formula & space group & system & theory & remark & result & observed \\
\hline
hafnium zirconium nitride HfZr$_{2}$N$_{3}$ & #71 & (001)-oriented surface, slab thickness = 14.4 Å & DFT-PBE & - & WF 2.8 eV & - \\
Ag2CuAl2 & - & (001) film, about 9 Å thick ({110} on the underlying tetragonal axes), with Pt for the outermost Ag & LDA (VWN) & - & average DOS within approximately ±0.2 eV of the Fermi level 0.414 states/eV per atom & - \\
LiNa$_{5}$Cl$_{4}$Br$_{2}$ & #5 & - & DFT-PBEsol & - & volume per atom 22 Å³ per atom & - \\
cadmium zirconium oxide CdZrO$_{3}$ & #155 & - & DFT-PBEsol & - & formation energy -2.5 eV per atom & - \\
MgZnO2 & R-3m & neutral Li interstitial, under +2.4% of biaxial strain in the (0001) plane ({111} on the underlying cubic axes), 28-atom cell & DFT-PBEsol & - & maximum host-atom displacement Δr$_{max}$ 0.341 Å & - \\
Al5P3Sb2 & C2 & - & MACE-MPA-0 (machine-learned potential) & - & formation energy -0.4 eV per atom & - \\
brucite-type H$_{2}$CdO$_{2}$ & - & with -1.6% equibiaxial strain parallel to (0001) in the ordered crystal's frame & hybrid DFT (HSE06) & - & theoretical largest gap near E$_{F}$ 3.372 eV; theoretical energy gap between occupied and unoccupied states 3.372 eV & H2CdO2 (P-3m1): band gap 4.45 eV (nanostructure, 40 nm, optical absorption) \\
LuSi2NbO8 & I-4m2 & Fe substituting for Si (site 1 of 2), 1 in 6 & DFT-PBE & doubtful: it includes the strain energy of another functional's geometry & ΔE$_{sub}$ 5.6 eV & - \\
Al$_{3}$Ga$_{2}$In$_{3}$P$_{7}$N & #8 & - & PET-OMat-S (machine-learned potential) & - & volume per atom 21 Å³ per atom & - \\
TiSSe & - & neutral Ti vacancy in a sheet, 36-atom cell & DFT-PBE & doubtful & WF 6.0 eV & - \\
NaCuSe & P4/nmm & - & DFT (r2SCAN) & - & a-axis lattice constant 4.049 Å; c-axis length 6.811 Å; calculated density 4.923 g/cm³; average nearest-neighbor distance 2.678 Å; closest atom–atom distance 2.534 Å & a = 4.1, c = 6.82 Å (diffraction) \\
C40 TaSi$_{2}$(0001) surface & - & slab thickness = 4.4 Å & DFT (r2SCAN) & doubtful: it includes the strain energy of another functional's geometry & E$_{surf}$ 2.3 J/m2 & - \\
LiSbTe$_{2}$ & #166 & neutral antisite Sb on the Te sublattice, (0001) biaxial strain ε = -1% (indexed on the ordered crystal's axes), 28 atoms per cell & DFT (r2SCAN) & - & theoretical largest gap near E$_{F}$ 0.982 eV; theoretical energy gap between occupied and unoccupied states 0.000 eV & - \\
Li & Im-3m & neutral Li vacancy, 54-atom cell, from the pure elements & DFT-PBEsol & - & E$_{form}$ 0.6 eV & Li (bcc, Im-3m): vacancy formation energy 0.48 eV \\
SnGe$_{3}$Si$_{2}$N$_{8}$ & #6 & neutral Ge vacancy defect (site 2 of 3), cell size N$_{atoms}$ = 28 & DFT-PBEsol & doubtful: the moment doesn't fit the electron count, so bands are partly filled on this k-mesh & total spin moment per cell 2.389 μB; maximum spin magnetic moment on a single atom 0.477 μB & - \\
Sn$_{2}$S$_{3}$Se & #44 & - & LAK & doubtful: it includes the strain energy of another functional's geometry & formation energy -0.5 eV per atom & - \\